carobbiite (KF) | PBEsol | mean atomic volume: 18.7 Å³/atom; vs lab value: volume = 19.11 Å³/atom (diffraction)
monoclinic TaSi3C4 [Pm], under 3 GPa | GFN1-xTB (tight binding) | mean atomic volume: 11.9 Å³/atom
cubic Rb3Bi, uniaxial strain ε = -1.6% along [110] | r2SCAN | mean atomic volume: 45.3 Å³/atom
cubic CsI | PBE | mean atomic volume: 50.9 Å³/atom; vs lab value: volume = 47.62 Å³/atom (diffraction)
monoclinic Y9Sc2InN12 [C2/m] | PBE | mean atomic volume: 14.1 Å³/atom
ScAlN2 [P3m1] | PBE | mean atomic volume: 12.5 Å³/atom
orthorhombic SnGeSi [Imm2], +1.6% isotropic strain within the (100) plane | CHGNet 0.3.0 (machine-learned potential) (remark: doubtful: it relaxed to a cell whose proportions differ from the given one's by over 8%) | mean atomic volume: 26.7 Å³/atom
monoclinic CoCuGeSi [Pm], uniaxial strain ε = +0.8% along [010] | MACE-MPA-0 (machine-learned potential) | mean atomic volume: 13.3 Å³/atom
rhombohedral CaPbPt3O8 [R3m] | SevenNet-0 (machine-learned potential) | mean atomic volume: 14.2 Å³/atom
TaGeSi [I4mm] | PBE | mean atomic volume: 15.6 Å³/atom
hexagonal WSe3 [P6/mmm] | PBE | mean atomic volume: 32.8 Å³/atom
monoclinic Ga6AlN7 [C2/m], +0.5% isotropic strain within the (100) plane | PBE | mean atomic volume: 9.6 Å³/atom
rhombohedral Nb2CN [R-3m], uniaxial strain ε = +1.6% along [0001] | PBEsol | mean atomic volume: 11.1 Å³/atom
orthorhombic Ag2CoGe2O6 [Fdd2] | PBE+U | mean atomic volume: 15.0 Å³/atom
orthorhombic CdSb [Pbca], +0.75% isotropic strain within the (001) plane | MACE-MPA-0+D3(BJ) (machine-learned potential) | mean atomic volume: 29.0 Å³/atom; vs lab value: unstrained CdSb (Pbca): volume = 28.46 Å³/atom (diffraction)
orthorhombic ZrNbN2 [Pmmn] | SevenNet-0 (machine-learned potential) | mean atomic volume: 11.6 Å³/atom
orthorhombic LaNiInGa [Cmmm] | PBEsol | mean atomic volume: 21.1 Å³/atom
rhombohedral CaMgOS [R3m] | PBE | mean atomic volume: 16.2 Å³/atom
orthorhombic Cu6SnSb [Pmm2] | PET-OMAD-S (machine-learned potential) | mean atomic volume: 14.0 Å³/atom
trigonal Te [P3_121] | PBE+D3(BJ) | mean atomic volume: 31.8 Å³/atom; vs lab value: volume = 34.00 Å³/atom (diffraction)
trigonal Cu6Ti2CrF18 [P-3m1] | PBE+U | mean atomic volume: 13.2 Å³/atom
SnSi2O6 [C222] | rigid-ion Morse (force field) | mean atomic volume: 16.8 Å³/atom
tetragonal ordered CdS0.5Se0.5 [P4/nmm] | SevenNet-l3i5 (machine-learned potential) | mean atomic volume: 22.4 Å³/atom
tetragonal ordered In0.5Al0.5P [P-4m2], -0.5% isotropic strain within the (001) plane | PW91 | mean atomic volume: 23.3 Å³/atom